- Ba$_2$HfTaO$_6$ (P4/mmm): MACE-MPA-0 (machine-learned potential) Hill shear modulus 79.93 GPa, Young's modulus E in the Hill approximation 204.8 GPa, elastic constant C$_{11}$ 292.0 GPa, elastic constant C$_{12}$ 88.76 GPa, elastic constant C$_{13}$ 90.58 GPa, elastic constant C$_{33}$ 278.3 GPa
- orthorhombic germanium selenide, freestanding sheet, N = 2 layers: RPBE electron affinity 3.37 eV; vs expt.: GeSe (Pnma): electron affinity 4.27 eV (ionisation energy less the band gap)
- MoRu7 (Cmm2), Pb substituting for Mo, 1 in 4: PBE electronic density of states near the Fermi level (within about 0.4 eV) 0.806 states/eV per atom
- ScNbSi$_2$ (Pmn2$_1$), (100)-oriented surface, slab thickness = 7.3 Å: PBE (remark: doubtful: it includes the strain energy of another functional's geometry) E$_{surf}$ 1.77 J/m^2
- 3C-silicon carbide (F$\bar{4}$3m), neutral Si-site vacancy, supercell size: 54 atoms, chemical potential limit: Si-rich: WC (remark: doubtful: it includes the strain energy of another functional's geometry) defect formation enthalpy ΔH$_f$ 7.61 eV
- HfSiC2 (P3m1), Ga substituting for Si (site 1 of 2), 1 in 18: optB86b-vdW (remark: doubtful: it includes the strain energy of another functional's geometry) energy of substitution 1.74 eV
- Zr3Cl2F4, sheet: HSE06@PBE E$_{vac}$ − E$_{VBM}$ 4.30 eV
- Fe4CoPt5 (P4/mmm), (110) surface, 7.6 Å film: PBEsol ⟨d$_{NN}$⟩ 2.586 Å, slab thickness d between the centres of the outermost atoms 5.652 Å, shortest interatomic contact 2.506 Å